First-principles data

| Crystal | Symmetry | System | Theory | Remark | Result | expt. |
|---|---|---|---|---|---|---|
| YbSi (001) | Cmcm | 7.7 Å thick layer | r2SCAN+rVV10 | - | density of states within about 0.2 eV of the Fermi level 0.541 states/eV per atom | - |
| Ti2CN (11-20) | R-3m | 9.0 Å thick layer | DFT-PBEsol | - | density of states within about 0.2 eV of the Fermi level 0.453 states/eV per atom | - |
| PtSn4 (001) | Ccce | 9.8 Å thick layer | DFT-PBE | - | density of states within about 0.2 eV of the Fermi level 0.529 states/eV per atom | - |
| Rh2CdSn (110) | Fm-3m | 9.0 Å thick layer | DFT-PBE | doubtful | density of states within about 0.2 eV of the Fermi level 0.474 states/eV per atom | - |
| Li2FeNiO4 | I-4m2 | - | DFT (LDA) | - | density of states within about 0.2 eV of the Fermi level 0.691 states/eV per atom; spin polarisation near the Fermi level -57.64 %; largest spin moment on one atom 2.132 μB | - |
| MnNiP | Pnma | (010) surface, 5.2 Å film | DFT-PBE | - | density of states within about 0.2 eV of the Fermi level 0.740 states/eV per atom; spin polarisation near the Fermi level -16.88 %; largest spin moment on one atom 2.786 μB | - |
| Zr2Ti2NbN5 (100) | C2/m | 4.5 Å thick layer | DFT-PBE | - | density of states within about 0.2 eV of the Fermi level 0.565 states/eV per atom | - |
| SrHg (110) | Pm-3m | 14.2 Å thick layer | RPBE | doubtful | density of states within about 0.2 eV of the Fermi level 0.618 states/eV per atom | - |
| WC-type MoN (11-20) | - | 8.6 Å thick layer | DFT-PBE | - | density of states within about 0.2 eV of the Fermi level 0.632 states/eV per atom | - |
| TiNbRu2 | P4/mmm | - | DFT-PBE | - | density of states within about 0.2 eV of the Fermi level 0.747 states/eV per atom; mean Fermi velocity 3.543 10⁵ m/s | - |
| SrRu2As2 | I4/mmm | - | DFT-PBEsol | - | density of states within about 0.2 eV of the Fermi level 0.341 states/eV per atom | - |
| anti-CdI2-type Ti2O (10-10) | - | 7.7 Å thick layer | DFT (r2SCAN) | - | density of states within about 0.2 eV of the Fermi level 1.454 states/eV per atom | - |
| CuO | P4_2/mmc | - | PBE+D3(BJ) | - | density of states within about 0.2 eV of the Fermi level 0.547 states/eV per atom; mean Fermi velocity 3.008 10⁵ m/s | - |
| ordered HfS0.5Se0.5Te | Cm | - | r2SCAN+rVV10 | - | density of states within about 0.2 eV of the Fermi level 0.108 states/eV per atom | - |
| Cu2Sb-type MnAlGe | P4/nmm | - | DFT-PBE | - | density of states within about 0.2 eV of the Fermi level 0.502 states/eV per atom; spin polarisation near the Fermi level -43.86 %; largest spin moment on one atom 1.794 μB | ordered moment 1.4 μB (powder, for Mn, neutron diffraction) |
| NbNiSi | F-43m | - | PBE+rVV10L | - | density of states within about 0.2 eV of the Fermi level 0.896 states/eV per atom; mean Fermi velocity 3.234 10⁵ m/s | - |
| ZrNiAl (10-10) | P-62m | 17.9 Å thick layer | DFT (r2SCAN) | - | density of states within about 0.2 eV of the Fermi level 0.573 states/eV per atom | - |
| NaTl-type LiCd | Fd-3m | (111) surface, 7.6 Å film | BLYP | - | density of states within about 0.2 eV of the Fermi level 0.436 states/eV per atom | - |
| TiPdSi2 (010) | Pmc2_1 | 9.5 Å thick layer | DFT (LDA) | - | density of states within about 0.2 eV of the Fermi level 0.568 states/eV per atom | - |
| HfN (10-10) | P6_3/mmc | 10.8 Å thick layer | rev-vdW-DF2 | - | density of states within about 0.2 eV of the Fermi level 0.382 states/eV per atom | - |
| TiMoAl6 (010) | C2/m | 9.5 Å thick layer | DFT-PBE | - | density of states within about 0.2 eV of the Fermi level 0.556 states/eV per atom | - |
| Ti4C3N (11-20) | R-3m | 7.6 Å thick layer | DFT (r2SCAN) | - | density of states within about 0.2 eV of the Fermi level 0.298 states/eV per atom | - |
| beta-LiPb (110) | - | 9.9 Å thick layer | PBE+D3 | - | density of states within about 0.2 eV of the Fermi level 0.466 states/eV per atom | - |
| CoSi2 | - | (111) film, about 12 Å thick | WC | - | density of states within about 0.2 eV of the Fermi level 0.531 states/eV per atom | - |